Formula  Space group  System  Functional  Remark  Result  observed
MgCa2Ba  P4/mmm, #123  -  r²SCAN  -  lattice constant a 4.032 Å; lattice constant c 10.48 Å; density 2.356 g/cm³; mean distance to the nearest neighbour 3.600 Å  -
RbLiBr2  Immm  +1.5% uniaxial strain along [100]  MACE-MPA-0 (machine-learned potential)  -  energy relative to the unstrained cell 0.514 meV/atom; uniaxial stress, positive in tension 0.328 GPa  -
ScSeH  P-6m2, #187  -  HSE06  -  bulk modulus 100 GPa  -
Ni4Co4AsP3  I4mm, #107  at 10 GPa  r²SCAN  without LO-TO splitting  top optical phonon 501 cm⁻¹  -
NiRhCaSi2  I-4m2, #119  [110] axis strained by +2.4%, remaining dimensions unchanged  HSEsol  -  theoretical band gap 0.00 eV  -
spinel Ga2ZnO4  -  uniaxially strained by -1% along [111]  r²SCAN  -  lattice constant a 8.315 Å; density 6.213 g/cm³; mean distance to the nearest neighbour 1.971 Å; shortest distance from Ga to its first shell of neighbours 1.986 Å; longest distance from Ga to its first shell of neighbours 1.991 Å; mean transverse strain 0.255 %  unstrained Ga2ZnO4 (Fd-3m): density = 6.1544 g/cm³; unstrained Ga2ZnO4 (spinel, Fd-3m): a = 8.331 Å (single crystal)
Na2TeI6  P-31m, #162  -  MACE-MPA-0+D3(BJ) (machine-learned potential)  without LO-TO splitting  top optical phonon 153 cm⁻¹  -
CoCuP  F-43m, #216  -  MACE-MPA-0 (machine-learned potential)  -  volume 12.2 Å³ per atom  -
ZnAgCuSiS4  I-4, #82  -  rSCAN  -  theoretical smallest direct gap 1.515 eV  -
corundum-type Ga2O3  -  (10-10) in-plane biaxial strain of -1.2%  PBEsol  -  volume 9.6 Å³ per atom  unstrained Ga2O3 (C2/m): volume = 10.44 Å³/atom (273 K, diffraction)
Ta2Cr2C3  C2/m, #12  -  r²SCAN  -  lowest optical phonon at the zone centre (negative if imaginary) 128.9 cm⁻¹  -
PdAuLaGe2  I-4m2, #119  -  r2SCAN+D3(BJ)-ATM  -  volume 19.9 Å³ per atom  -